Calculated properties

[PET-OMat-S (machine-learned potential)] tetragonal CoHfLi₂P₂ (P4̄m2): E_form = -0.69 eV atom⁻¹
[GGA-PBE] rhombohedral AgCrSeTe (R3m): largest local spin magnetic moment μ_spin = 2.768 μ_B
[LDA] trigonal Mo₂S₃Se (P3m1), ε_[11̄00] = +3.6%, uniaxial: volume per atom = 18.0 Å3/atom
[GGA-PBEsol] tetragonal O₄TiV (I4̄m2), P = 8 GPa: volume per atom = 10.4 Å3/atom
[GGA-PBE] orthorhombic CCrV (P2₁2₁2): E_form = -0.31 eV atom⁻¹
[rVV10] GeSb₂Se₂Te₂, two-dimensional crystal, uniaxial Δa/a0 = +0.75%, with a the shortest lattice vector: ⟨dNN⟩ = 2.904 Å, thickness d from the bottommost to the topmost atom = 10.99 Å, min. Se–1NN distance = 2.693 Å, largest Se–ligand distance in the first coordination shell = 2.869 Å, transverse in-plane strain ε_trans = -0.219 %
[PET-OMat-S (machine-learned potential)] trigonal Mg₃Sb₂ (P3̄m1): lowest optical phonon frequency at Γ (imaginary shown as negative) = 71.43 cm-1
[LDA] trigonal AlAsIn₂P₂ (P3̄m1), with the lattice vectors of In₂GaP₂As: ⟨dNN⟩ = 2.648 Å, mean distance between the aluminum site and the 6 closest atoms = 2.555 Å
[optB88-vdW] monoclinic Si₅W₃Zr (Cm): E_form = -0.07 eV atom⁻¹
[MACE-MPA-0 (machine-learned potential)] trigonal Pb₃S₅SeZn₃ (P3m1): E_form = -0.53 eV atom⁻¹
[r²SCAN] rhombohedral ClCu₃S₃Te (R3m), (0001) plane strained biaxially by +3%: orientationally averaged effective hole mass (harmonic average) = 0.753 mₑ
[GGA-PBE] trigonal N₂TaW (P3m1), (0001) plane strained biaxially by -1.6%: DOS within ~0.2 eV of EF = 0.628 states/eV per atom, E(ε) − E(0) = 6.283 meV/atom, average in-plane stress (σxx + σyy)/2 (tensile > 0) = -4.992 GPa
[r2SCAN+rVV10] NaSb (P21/c), -0.8% biaxial strain in the (100) plane: orientationally averaged effective hole mass (harmonic average) = 0.730 mₑ
[GGA-PBE] orthorhombic Mo₄Ta (Fmmm): mass density = 11.55 g/cm3, ⟨dNN⟩ = 2.731 Å, unit-cell edge length a = 3.189 Å, length of lattice vector b = 4.535 Å, unit-cell edge length c = 22.45 Å, mean distance between the tantalum site and the 8 closest atoms = 2.786 Å
[PET-OMat-S (machine-learned potential)] orthorhombic Cs₂LiS₄V (Fddd): volume per atom = 32.3 Å3/atom [experiment: volume = 29.98 Å³/atom (diffraction)]
[GGA-PBEsol] wurtzite BP, P = 5 GPa: computed bandgap energy = 0.69 eV [experiment: BP (adamantine, F-43m) at ambient pressure: band gap = 2.0 eV (300 K)]
[PET-OMAD-S (machine-learned potential)] monoclinic CHfN₂Zr₂ (C2), C2 ordering, 56% unlike pairs: bulk modulus = 235 GPa
[MS2] monoclinic Fe₃Mn (P2/m): DOS within ~0.2 eV of EF = 0.684 states/eV per atom, average band velocity magnitude at EF = 4.073 10⁵ m/s, spin polarization P close to the Fermi level = 27.11 %, largest local spin magnetic moment μ_spin = 2.160 μ_B
[GGA-PBEsol] GaAlB2N4 (Amm2), +1% uniaxial strain along [100]: volume per atom = 8.3 Å3/atom
[GGA-PBE] monoclinic N₂OZr₂ (P2₁/m), (001) plane strained biaxially by -3%: computed bandgap energy = 1.00 eV
[GGA-PBE] tetragonal AsIn₂Sb (P4̄m2), with the lattice vectors of In₂PSb (remark: without LO-TO splitting): highest Γ-point phonon frequency = 203 cm-1
[r²SCAN] Li6SiWS8 (P-42m): volume per atom = 26.6 Å3/atom
[vdW-DF-C09] rhombohedral BiNa₂NbO₆ (R3): computed lowest direct band-gap energy E_dir = 1.208 eV
[r²SCAN] scheelite-type CaMoO₄, (001) plane strained biaxially by -1.5%: unit-cell edge length a = 5.148 Å, unit-cell edge length c = 11.52 Å, mass density = 4.353 g/cm3, ⟨dNN⟩ = 1.881 Å, min. O–1NN distance = 1.774 Å, largest O–ligand distance in the first coordination shell = 1.774 Å [experiment: unstrained CaMoO4 (scheelite, I41/a): a = 5.226, c = 11.43 Å (298 K, X-ray diffraction); unstrained CaMoO4 (tetragonal, I41/a): density = 4.255 g/cm³ (X-ray density)]
[GGA-PBEsol] rhombohedral AlGaHgO₄ (R3m), +3% shear, axes [112̄0] and [0001] (remark: doubtful: the cells may differ in a second way, such as a distortion that only some of them made, so their differences needn't come from the stated change): CBM effective mass = 0.30 mₑ
[r²SCAN] Co3NiGe4 (R3), +1.6% biaxial strain in the (0001) plane, other dimensions held (remark: doubtful: the k-mesh, or the interpolation on it, may be too coarse): DOS within ~0.2 eV of EF = 0.429 states/eV per atom
[GFN1-xTB (tight binding)] Ge3Si (P-4m2): C44 = 43.95 GPa, ν (Hill average) = 0.283, Vickers hardness HV from an empirical formula = 5.557 GPa, longitudinal sound velocity vl (polycrystalline) = 5.316 km/s, transverse sound velocity vt of the polycrystalline aggregate = 2.924 km/s, θD^el = 337.7 K
[GGA-PBE] cubic CoCu₂ (Fm3̄m): net magnetic moment μ = 0.51 μ_B/atom
[PET-MAD-S 1.6 (machine-learned potential)] rhombohedral CGe₄Si₄Sn (R3m): lowest optical phonon frequency at Γ (imaginary shown as negative) = 40.11 cm-1
[GGA-PBEsol] ScYN2 (I41/amd): mass density = 5.254 g/cm3, ⟨dNN⟩ = 2.273 Å, unit-cell edge length a = 4.691 Å, unit-cell edge length c = 9.300 Å, mean distance between the yttrium site and the 6 closest atoms = 2.365 Å
[MACE-MPA-0 (machine-learned potential)] RbScPBr (R3m): E_form = -1.28 eV atom⁻¹
[SevenNet-l3i5 (machine-learned potential)] cubic HfTa₂ (Fd3̄m): E_form = 0.07 eV atom⁻¹